Simulation summary

tetragonal LaVO₄ by DD-r2SCANH => calculated energy gap 5.59 eV; vs lab value: LaVO4 (monoclinic monazite, P21/c): band gap = 3.5 eV (powder)
Ta₄InGa (C2/m, #12), ε_biax = +2% in the (001) plane by r2SCAN meta-GGA => longest In bond length in the first coordination shell 3.009 Å, out-of-plane strain normal to (001) -2.619 %
Cd₅HgS₅Te (P3m1, #156) by GGA-PBEsol => bulk modulus B_0 56 GPa
Pt10SnPb (Pmmm) by HSE06 hybrid DFT => formation energy -0.23 eV atom⁻¹
Mn₄Sb₂AsP (P3̄m1, #164) by GGA-PBEsol => net magnetization 1.00 Bohr magnetons per atom
Ti₅Nb (Amm2, #38) by vdW-DF-C09 => electronic density of states near the Fermi level (within about 0.2 eV) 1.325 states/eV per atom
Sc₂Se₃ (Fddd, #70) by HSE06 hybrid DFT => calculated min. direct gap 1.505 eV; vs lab value: band gap = 2.13 eV
MoFeIrGe (F4̄3m, #216) by GGA-PBEsol (remark: not the ground state) => cell volume per atom 13.5 A^3/atom
L12 PtNi₃, ferromagnetic (111) planes stacked antiferromagnetically by vdW-DF-cx => electronic density of states near the Fermi level (within about 0.4 eV) 2.045 states/eV per atom, maximum spin magnetic moment on a single atom 0.000 μB
In₂Al₄As₃P₃ (P3m1, #156), +1.5% biaxial strain parallel to (0001), zero out-of-plane strain by revPBE0 => calculated energy gap 2.36 eV
Hf5Te4 (I4/m), -0.5% biaxial strain in the (001) plane by PET-MAD-S 1.6 (machine-learned potential) => strain energy per atom 0.501 meV atom⁻¹, ⟨σ_∥⟩ (tension positive) -0.694 GPa
SnGe₅Pb₂ (Pmm2, #25) by PET-OMat-S (machine-learned potential) => arithmetic mean of the Voigt and Reuss shear moduli 20.74 GPa, Young's modulus (Voigt–Reuss–Hill average) 53.44 GPa, Voigt-Reuss-Hill Poisson ratio ν_VRH 0.288, longitudinal wave velocity of the polycrystalline aggregate 3.353 km s⁻¹, transverse elastic wave velocity in the polycrystal 1.828 km s⁻¹, elastic Debye temperature θ_D 195.4 K
WPd₃Cu₂ (P4/mmm, #123), ε_biax = -2% in the (001) plane by r2SCAN meta-GGA => cell volume per atom 13.7 A^3/atom
BaMg₂P₂O₈ (P3̄, #147) by HSE06 hybrid DFT => cell volume per atom 15.3 A^3/atom
CrIr5 (Cmmm), spins parallel by r2SCAN meta-GGA => calculated energy gap 0.00 eV
La₃FeO₆ (Cmc2₁, #36) by LC-ωPBE => maximum spin magnetic moment on a single atom 4.047 μB, median energy of optical transitions 16.71 eV
VSn₂ (P6₄22, #181) by r2SCAN meta-GGA (remark: doubtful) => formation energy 0.16 eV atom⁻¹
rutile PbO₂, ε_biax = +2% in the (001) plane by r2SCAN meta-GGA => calculated energy gap 0.00 eV; vs lab value: unstrained PbO2 (β, P42/mnm): optical gap = 1.7 eV
TlMnF3 (Pm-3m), -2% uniaxial strain along [001] by GGA-PBEsol (remark: doubtful) => hole eff. mass (directional harmonic avg.) 2.752 mₑ
elpasolite Cs₂KCoF₆ by PBEsol+DMFT => largest persistent d-electron local moment in the paramagnet 3.819 μB, max. d-shell μ_inst 3.840 μB
SnGe₅S₆ (P2/m, #10) by r2SCAN meta-GGA => cell volume per atom 20.4 A^3/atom
Co₂Ag (I4/mmm, #139) by HSE06 hybrid DFT => net magnetization 1.30 Bohr magnetons per atom
CaPt₂AlSn (P4/nmm, #129) by GGA-PBEsol (remark: doubtful) => arithmetic mean of the Voigt and Reuss shear moduli 22.77 GPa, Young's modulus (Voigt–Reuss–Hill average) 63.70 GPa, Voigt-Reuss-Hill Poisson ratio ν_VRH 0.399, longitudinal wave velocity of the polycrystalline aggregate 3.748 km s⁻¹, transverse elastic wave velocity in the polycrystal 1.540 km s⁻¹, elastic Debye temperature θ_D 191.4 K
C40 NbSi2 (P6222) by r2SCAN meta-GGA => bulk modulus B_0 184 GPa; vs lab value: bulk modulus = 191.5 GPa (single crystal, resonant ultrasound spectroscopy)